First-principles data

We ran MACE-MPA-0 (machine-learned potential) on YAl₂BO₆ (R32) and found that its mean atomic volume is 9.7 Å³/atom. When PtNiCuAl (P4mm) is calculated with DFT (PBEsol), the mean atomic volume is 12.5 Å³/atom. We ran PET-OMAD-S+D3(BJ) (machine-learned potential) on YInB₂N₄ (R3m) and found that its mean atomic volume is 10.6 Å³/atom. We ran DFT (PBE) on ZrWSi₄ (Amm2) and found that its mean atomic volume is 15.4 Å³/atom. In the lab, Ti (Im-3m) shows a volume of 17.68 Å³/atom (298 K, diffraction). When Ti (Im-3m) is calculated with WC, the mean atomic volume is 16.5 Å³/atom. We ran Stillinger-Weber (force field) on Zn₄SeTe₃ (R3m) (+0.75% uniaxial strain along [0001]) and found that its mean atomic volume is 27.0 Å³/atom. In the lab, ZrSiO4 (I41/amd) at ambient pressure shows a volume of 10.93 Å³/atom (diffraction). When ZrSiO4 (Cmmm) (at 3 GPa) is calculated with DFT (PBE), the mean atomic volume is 10.4 Å³/atom. In experiments on NiAl (Pm-3m), the volume is 11.96 Å³/atom (diffraction). When B2 nickel monoaluminide (Pm-3m) is calculated with vdW-DF-cx, the mean atomic volume is 11.8 Å³/atom. As measured, NiS (P63/mmc) has a volume of 13.71 Å³/atom (300 K, diffraction). We ran r2SCAN meta-GGA on α-NiS (P63/mmc) and found that its mean atomic volume is 13.2 Å³/atom. We ran MACE-MPA-0 (machine-learned potential) on Fe₅CoNi₂B₈ (Pm) and found that its mean atomic volume is 7.8 Å³/atom. When MoRu₂Ir₂Al₄ (P3m1) (-1.5% uniaxial strain along [0001]) is calculated with CHGNet 0.3.0 (machine-learned potential), the mean atomic volume is 17.3 Å³/atom. We ran SevenNet-l3i5 (machine-learned potential) on RuCoNiSi6 (P3m1) (+1% uniaxial strain along [1-100]) and found that its mean atomic volume is 13.7 Å³/atom.